We ran r2SCAN on the pyrochlore indium germanate(3 3 1) surface (remark: may be polar) and found that its E_surf is 1.61 J/m². When the Sc2BiTe(1 1 0) surface (Pbcm) is calculated with PBEsol, the work function φ is 3.76 eV. We ran r2SCAN on the LaNi3Cu2(10-10) surface (P6/mmm) (treated as non-magnetic) and found that its E_surf is 1.70 J/m². When α-SnSe (Pnma) is calculated with vdW-DF3-opt2, the enthalpy of formation is -0.47 eV per atom. In experiments on it, the formation enthalpy is -86.4 kJ/mol, or -0.448 eV/atom. We ran r2SCAN+rVV10 on the inverse spinel zinc orthostannate(0 0 1) surface (Imma) and found that its E_surf is 1.60 J/m². We ran r2SCAN on YInTe2 (R-3m) and found that its mass per unit volume is 5.59 g/cc, its signed distance to the hull of all other phases (positive above) is 21 meV/atom and its cohesive energy is 3.93 eV per atom. We ran r2SCAN on LiSrBS3 (Pnma) and found that its cell volume per atom is 20.3 Å3/atom. Experiment gives it a volume of 20.16 Å³/atom (diffraction). We ran r2SCAN on ordered Sc3.5In1.5N (I4/mmm) and found that its B_0 is 93 GPa. When BaZn2O3 (Cmc21) is calculated with an optimally tuned hybrid with spin-orbit coupling, the calculated band gap is 4.21 eV. We ran r2SCAN+rVV10 on GeSi7 (P-43m) and found that its net magnetization is 0.00 μB per atom. When CuMnGaS3 (Cm) is calculated with r2SCAN+rVV10, the enthalpy of formation is -0.82 eV per atom. When GaTe (gallium telluride) (R-3m) is calculated with r2SCAN+D4, the enthalpy of formation is -0.42 eV per atom. When GaTe (C2/m) is measured, the formation enthalpy is -78.8 kJ/mol (298 K, calorimetry). We ran r2SCAN+D4 on MoSeS (P-3m1) and found that its cell volume per atom is 19.4 Å3/atom. When PrNiSb (P63/mmc) is calculated with r2SCAN (remark: 4f moments left out), the net magnetization is 0.00 μB per atom. When Lu2Ir3B6 (Cmmm) is calculated with r2SCAN, the enthalpy of formation is -0.70 eV per atom. When the CaLa2GeO6(0 1 0) surface (P21/c) is calculated with r2SCAN, the E_surf is 1.00 J/m². We ran r2SCAN on monoclinic Gd2MoO6 (remark: the magnetic order is undecided) and found that its largest local moment is 6.85 μB, its net magnetization is 0.00 T and its E(lowest non-FM order) − E(FM) is -2 meV per magnetic atom. We ran r2SCAN on the (0 0 1) surface of WO3 (tungsten trioxide) (P21/c) and found that its valence band maximum below the vacuum level is 8.12 eV. When the SrMgO2(01-12) surface (P3121) is calculated with r2SCAN, the E_surf is 1.24 J/m². When OsGa3 (P42/mnm) is calculated with r2SCAN+rVV10, the calculated band gap is 0.85 eV. When the TiMoTc(1 0 1) surface (Cmcm) is calculated with r2SCAN+rVV10, the E_surf is 3.42 J/m². We ran r2SCAN on Sr3TeO6 (strontium orthotellurate) (P21/c) and found that its net magnetization is 0.00 μB per atom. When the (0 0 1) surface of CaNiN (calcium nickel nitride) (P42/mmc) is calculated with RPBE (remark: on (001), C next to Ca, N and Ni, O to Ca and Ni), the dissociative chemisorption energy of CO2 with fragments on neighbouring sites at the RPBE level is 0.19 eV. When Y2W2O7 (R3m) is calculated with r2SCAN, the enthalpy of formation is -2.83 eV per atom.